Computed values

formula; space group; system; measured; method; remark; volume [Å³/atom]
Sn2GePb; P3m1; -; -; PET-MAD-S 1.6 (machine-learned potential); -; 33.7
Si3CSn2; P3m1; -; -; GGA-PBE; -; 22.0
LiCl; P63/mmc; -; LiCl (Fm-3m): volume 17.00 Å³/atom (diffraction); GGA-PBE; -; 17.0
WMnO4; Cmmm; -; WMnO4 (P2/c): volume 11.53 Å³/atom (diffraction); GGA-PBE; -; 11.3
double perovskite Ba2FeMoO6; Fm-3m; at 3 GPa; Ba2FeMoO6 (Fm-3m) at ambient pressure: volume 13.13 Å³/atom (diffraction); MACE-MPA-0 (machine-learned potential); -; 13.5
CoNiSn8; C222; -; -; optB86b-vdW; -; 22.5
fluorite-type CoSi2; Fm-3m; +0.5% uniaxial strain along [111]; unstrained CoSi2 (Fm-3m): volume 12.87 Å³/atom (diffraction); GGA-PBE; -; 12.9
TiHfPb2O6; Amm2; -; -; PBE+U; -; 13.8
Hg2SnSe2Te; Immm; -; -; GGA-PBE; -; 27.2
CuAlCl4; P-42c; -0.5% uniaxial strain along [001]; unstrained CuAlCl4 (Pna21): volume 25.06 Å³/atom (293 K, diffraction); GGA-PBEsol; -; 24.0
η-Sn4Au; Ccce; -; Sn4Au (Aea2): volume 24.84 Å³/atom (diffraction); MACE-MPA-0 (machine-learned potential); -; 26.2
Mn3NaO6F; R-3; -; -; PBE+U; -; 10.7
In2Ag9Au; Cmmm; under uniaxial strain of -1.6% in the [100] direction; -; PET-MAD-S 1.6 (machine-learned potential); -; 18.0
PbAg2Ba; R-3m; under uniaxial strain of -2% in the [0001] direction; -; PET-OMat-S (machine-learned potential); -; 30.4
PdCs2F4; I4/mmm; -; -; GGA-PBEsol; -; 19.8
Y2InGaN4; P4/mmm; -; -; GGA-PBEsol; -; 13.0
ReNbSTe3; P3m1; -; -; rev-vdW-DF2; -; 23.8
Ag2Au3; P4/mmm; -; -; SCAN; -; 17.2
cubic perovskite NbKO3; -; -; NbKO3 (P4mm): volume 12.98 Å³/atom (diffraction); PET-OMat-S+D3(BJ) (machine-learned potential); -; 13.1
infinite-layer CuCaO2; -; -; -; PW91+U; -; 11.9
Bi2Y2Se3Te3; Cm; biaxial ε_∥ = -1.5%, (100) plane; -; r²SCAN+D3(BJ); -; 30.8
Si5Ge3; P-43m; -2% biaxial strain in the (110) plane; -; GFN1-xTB (tight binding); -; 22.3
Mo6WNb; Pmmm; under uniaxial strain of +2.4% in the [100] direction; -; MACE-MPA-0 (machine-learned potential); -; 16.2
Sr2GaMnO5F; Pmmm; -; -; GGA-PBEsol; not the ground state; 11.3
ZrBaTe3; Pnma; -; -; r²SCAN; -; 34.3
NiCoSi4; R-3m; under uniaxial strain of +0.75% in the [0001] direction; -; GGA-PBEsol; -; 12.7
NiCo3GeSi3; Pm; -; -; optB88-vdW; -; 12.5
GaAl3N4; P3m1; pressure: 3 GPa; -; GGA-PBE; -; 10.7
TaSiCSn; P3m1; -; -; GGA-PBEsol; -; 16.5
wurtzite AlSb; -; -; AlSb (F-43m): volume 28.86 Å³/atom (diffraction); GGA-PBEsol; -; 29.6
Sn2SrCaO6; P4/mmm; pressure: 3 GPa; -; rigid-ion Morse (force field); -; 13.0
Ti2EuSrO6; Fm-3m; pressure: 3 GPa; -; PET-OMat-S (machine-learned potential); -; 12.0